DFT results

Formula, Space group, Case, Functional, Calculated bandgap energy [eV], measured
NbMoAg2Al4, P-4m2, -, HSE12s, 0.00, -
GaPS2SeTe, "P1, #1", -, r²SCAN, 1.55, -
AlAs4B3, "R3m, #160", under 20 GPa pressure, GGA-PBEsol, 0.00, -
AsNiTe, "P3m1, #156", -, HSE, 0.00, -
Mg3ZnTe4, Pmm2, -, B1WC, 2.79, -
GeSi2, "P3m1, #156", "uniaxially strained by +2.4% along [0001], zero transverse strain", GGA-PBEsol, 0.38, -
L12 MgPt3, -, -, HISS+SOC, 0.00, -
AlO4Ru, "P21/c, #14", -, GGA-PBEsol, 0.00, -
Ge4MoNi2Zr, "P4mm, #99", -, r²SCAN, 0.00, -
HfZrNi4, F-43m, -, HSEsol, 0.00, -
Ag7Sn, "Fm-3m, #225", +0.5% equibiaxial strain in (111), HSE, 0.00, -
Mo3Zn, "Pm-3n, #223", -, WC, 0.00, -
nickelous oxide, "R-3m, #166", -, HSE, 4.51, "band gap = 4.0 eV (powder, O K-edge x-ray emission and absorption)"
graphite (C), P63/mmc, -1% uniaxial strain along [1-100], HSE, 0.00, "unstrained C (graphite, P63/mmc): band gap = 0.0 eV (0 K)"
Al4MoNbRh2, "P-4m2, #115", -, HSE12s, 0.00, -
SnGe4, R3m, -0.8% uniaxial strain along [0001], HSE, 0.00, -
Mg4SSe3, Pm-3m, -, DD-r2SCANH, 3.41, -
seleninyl difluoride, "P21/m, #11", under 3 GPa pressure, sX-LDA, 5.18, -
BiErPt, "F-43m, #216", -1% equibiaxial strain in (001), HSE, 0.00, -
Al4Ir6TaV, "I4/mmm, #139", -, HSE, 0.00, -
BGaP2, "R3m, #160", "+1.5% equibiaxial strain in (10-10), other strain components zero", mBJ, 1.15, -
CaMg2Sb2, "P-3m1, #164", +1% axial strain in the [11-20] direction, revPBE0, 1.91, -
Li5CuO4, C2/m, -1% biaxial strain in the (100) plane, LDA+U, 1.07, -
Li2PbSSe2, "Cmc21, #36", -, PBE0-1/3, 3.05, -